crystal; space group; system; theory; remark; formation energy [eV per atom]; measured
Pb4CdTe5; #87; -; DFT (r2SCAN); -; -0.48; -
MgAgLuB6; #38; -; DFT (PBEsol); -; -0.14; -
MnP-type platinum silicide; -; -; RPBE; doubtful: it includes the strain energy of another functional's geometry; -0.65; formation enthalpy -120 kJ/mol (298.15 K)
PdSeS; P21/c; -; DFT (PBE); doubtful: it includes the strain energy of another functional's geometry; -0.24; -
ZnTiO3; Pna21; -; DFT (r2SCAN); -; -2.59; ZnTiO3 (R-3): formation enthalpy -309.1 kcal/mol, or -2.681 eV/atom (298 K)
Sn2GeSe6; #12; 2D sheet, thickness 1 layer; SCAN; doubtful: it includes the strain energy of another functional's geometry; -0.23; -
GeSi2N4; Fd-3m; -; DFT (PBE); doubtful: it includes the strain energy of another functional's geometry; -0.65; -
Pt2Si; I4/mmm; -; DFT (PBEsol); -; -0.75; formation enthalpy -190 kJ/mol (298.15 K, calorimetry)
P2Se3; C2/m; -; optB86b-vdW; doubtful: it includes the strain energy of another functional's geometry; 0.00; -
In5GaP6; #156; -; DFT (PBE); -; -0.25; -
Ge2BiSbTe4Se; #8; -; DFT (r2SCAN); doubtful: it includes the strain energy of another functional's geometry; -0.09; -
ordered MgSn0.25Ge0.25Si0.5N2; #1; -; r2SCAN+D3(BJ)-ATM; doubtful: it includes the strain energy of another functional's geometry; -1.02; -